{"compound": "ordered Ta3W0.5Mo0.5", "space_group": "I4/mmm, tetragonal", "method": "EAM (force field)", "modulus of rigidity (Hill average) [GPa]": 78.38, "modulus of elasticity (Hill average) [GPa]": 209.0, "elastic modulus C11 [GPa]": 324.3, "elastic modulus C12 [GPa]": 130.0, "elastic modulus C13 [GPa]": 170.6, "elastic modulus C33 [GPa]": 287.2}
{"compound": "CO2", "space_group": "Pa-3", "system": "at 4 GPa", "method": "LDA", "remark": "doubtful", "reciprocal of the direction-averaged inverse hole effective mass [m_0]": 2.826}
{"compound": "Mo1 O6 Sr3", "space_group": "C2/m, monoclinic", "system": "-2.25% uniaxial deformation along [010], cell otherwise fixed", "method": "evGW0@r2SCAN", "computed E_gap [eV]": 4.24}
{"compound": "Ge1 Si10 Sn1", "space_group": "P3m1, trigonal", "method": "SevenNet-0 (machine-learned potential)", "remark": "without LO-TO splitting", "highest-frequency Γ mode without LO–TO splitting [1/cm]": 413}
{"compound": "Cd2ZnC10N4O8H14Cl4", "space_group": "P-1, triclinic", "method": "PET-OMat-S (machine-learned potential)", "average volume per atom [Å³/atom]": 13.1}
{"compound": "MnFeCo2Pd6", "space_group": "P21/m", "method": "HISS", "computed E_gap [eV]": 0.00}
{"compound": "Co3 Mn4 Pd1", "space_group": "P4/mmm, tetragonal", "method": "r²SCAN", "average volume per atom [Å³/atom]": 12.4}
{"compound": "NaCl-type NpTe", "method": "r²SCAN", "remark": "doubtful", "bulk modulus [GPa]": 55, "experimental value": "bulk modulus 62 GPa"}
{"compound": "Cu4 Sn2 Sr1", "space_group": "I4/mcm, tetragonal", "method": "GGA-PBEsol", "average volume per atom [Å³/atom]": 18.1}
{"compound": "Cs3RbIr2Cl2Br10", "space_group": "Pmm2", "system": "at 8 GPa", "method": "LDA", "remark": "doubtful: the smearing may have much effect on the result", "maximum local spin moment [μ_B]": 0.001}
{"compound": "S6 Sn1 Ti1 Zr1", "space_group": "R-3, rhombohedral", "system": "R-3 ordering, 0% unlike pairs", "method": "PET-OMAD-S+D3(BJ) (machine-learned potential)", "remark": "doubtful: it relaxed to a cell whose proportions differ from the given one's by over 8%", "average volume per atom [Å³/atom]": 19.6}
{"compound": "Na2AuBi3ZrS8", "space_group": "C2/m", "method": "PET-OMat-S (machine-learned potential)", "average volume per atom [Å³/atom]": 25.4}
{"compound": "Ba3 Mg1 Sr5", "space_group": "Imm2, orthorhombic", "system": "(010) in-plane biaxial strain of -0.75%", "method": "r²SCAN", "average volume per atom [Å³/atom]": 53.3}
{"compound": "C3 P1 Zr4", "space_group": "R-3m, rhombohedral", "method": "TM", "mean density of states in a window of roughly ±0.2 eV centred on EF [states/eV per atom]": 0.166}
{"compound": "Ge2Sn3ZnO6", "space_group": "P4mm", "system": "at 1 GPa", "method": "HSE", "computed E_gap [eV]": 1.12}
{"compound": "Mg4S2I3Br", "space_group": "Cm", "method": "PBEsol+D3", "remark": "doubtful", "conduction-band effective mass [m_0]": 0.40}